DFT results

According to Tersoff (force field), α-quartz SiO2 [P3221] (+1% biaxial strain in the (0001) plane) has an average volume per atom of 13.9 Å³ per atom. In experiments on unstrained SiO2 (P3221), the volume is 12.56 Å³/atom (298 K, diffraction).
According to GLLB-SC, Ca2OF2 [Cmmm] (at 3 GPa) (remark: doubtful) has a harmonic average of the effective mass of holes over crystal directions of 3.401 m_e.
According to GGA-PBE, TiVO4 [Cmmm] has an a-axis length of 6.518 Å, a b-axis lattice constant of 6.578 Å, a c-axis lattice parameter of 2.906 Å, a density ρ of 4.340 g/cm^3, a nearest-neighbor distance averaged over all atoms of 1.937 Å and a distance from titanium to the closest atom in its first coordination shell of 1.945 Å.
According to GGA-PBE, TmFe2SiC [Cmcm] has a ΔH$_f$ of -0.55 eV per atom.
According to PBE0@PBE, Cd$_3$SSe$_2$ [No. 119] has a computed direct band gap of 2.246 eV.
According to HSE, SnGeSi$_4$ [No. 156] (+1.5% uniaxial strain along [1-100], other dimensions held) has a computed direct band gap of 0.722 eV.
According to PET-MAD-S 1.6 (machine-learned potential), LaAlInN3 [P3m1] has a Hill shear modulus of 49.50 GPa, an isotropic Young's modulus in the Voigt–Reuss–Hill (VRH) scheme of 134.8 GPa, a second-order elastic constant C$_{11}$ of 238.1 GPa, a second-order elastic constant C$_{12}$ of 141.5 GPa, a second-order elastic constant C$_{13}$ of 91.76 GPa and a second-order elastic constant C$_{33}$ of 337.4 GPa.
At the PET-OMAD-S (machine-learned potential) level, Ti3Bi [P63/mmc] (+2% biaxial strain in the (0001) plane) shows a strain energy per atom of 7.581 meV atom⁻¹ and a mean in-plane stress σ$_∥$ (positive = tensile) of 3.233 GPa.
At the WC level, a sheet of GeS shows a computed electronic band gap of 1.66 eV.
At the GGA-PBEsol level, hcp Ta [P63/mmc] shows an electronic density of states near the Fermi level (within about 0.2 eV) of 1.288 states/eV per atom.
According to SevenNet-0 (machine-learned potential), K$_2$BiNbO$_6$ [No. 123] has a lowest zone-centre optic mode frequency (negative when imaginary) of -277.6 cm⁻¹.
According to SevenNet-0 (machine-learned potential), Ge2Pb3C3Sn2 [R3m] (remark: without LO-TO splitting) has a highest-frequency Γ mode without LO–TO splitting of 615 cm⁻¹.
According to GGA-PBEsol, Ba$_2$HfZrO$_6$ [No. 123] (-2.4% biaxial strain in the (110) plane) has a harmonic average of the effective mass of holes over crystal directions of 1.226 m_e, a strain energy per atom of 19.03 meV atom⁻¹ and a mean in-plane stress σ$_∥$ (positive = tensile) of -8.889 GPa.
According to optB88-vdW, Mg$_3$Au [No. 194] (+1.6% biaxial strain in the (0001) plane) has an average volume per atom of 21.1 Å³ per atom. When unstrained Mg3Au (P63/mmc) is measured, the volume is 19.72 Å³/atom (diffraction).
According to GGA-PBE, La5YO9 [P3m1] (+2.4% biaxial strain in the (0001) plane) has an a-axis length of 3.992 Å, a c-axis lattice parameter of 17.86 Å, a density ρ of 6.247 g/cm^3, a nearest-neighbor distance averaged over all atoms of 2.428 Å, a distance from lanthanum to the closest atom in its first coordination shell of 2.382 Å and a largest La–ligand distance in the first coordination shell of 2.718 Å.
At the MACE-MPA-0 (machine-learned potential) level, ZrGeSi$_2$O$_8$ [No. 82] shows an average volume per atom of 9.9 Å³ per atom.
At the r²SCAN level, In$_3$PAs$_2$ [No. 20] shows a ΔH$_f$ of -0.38 eV per atom.
According to GGA-PBE, LiAgTa$_2$O$_6$ [No. 146] (-1% biaxial strain in the (0001) plane) has an a-axis length of 5.366 Å, a c-axis lattice parameter of 14.10 Å, a density ρ of 8.115 g/cm^3, a nearest-neighbor distance averaged over all atoms of 2.006 Å, a distance from tantalum to the closest atom in its first coordination shell of 1.940 Å and a largest Ta–ligand distance in the first coordination shell of 2.081 Å.
According to LDA, w-boron nitride (-2.4% uniaxial strain along [1-100]) has a harmonic average of the effective mass of holes over crystal directions of 0.694 m_e, a strain energy per atom of 10.32 meV atom⁻¹ and a uniaxial stress σ (positive in tension) of -24.27 GPa.
According to revPBE, Ni5CuBi2 [Amm2] has an electronic density of states near the Fermi level (within about 0.2 eV) of 1.134 states/eV per atom.
According to GGA-PBEsol, AgCrSeTe [R3m] (-1.5% biaxial strain in the (0001) plane) has an average volume per atom of 26.0 Å³ per atom.
According to PET-MAD-S 1.6 (machine-learned potential), Sc$_2$TaBiN$_4$ [No. 187] has a ΔH$_f$ of -1.21 eV per atom.
According to LDA, ScYO$_3$ [No. 148] (on the lattice of ScInO3) has a bulk elastic modulus of 213 GPa.
According to LDA, YScB$_2$N$_4$ [No. 8] has a ΔH$_f$ of -1.26 eV per atom.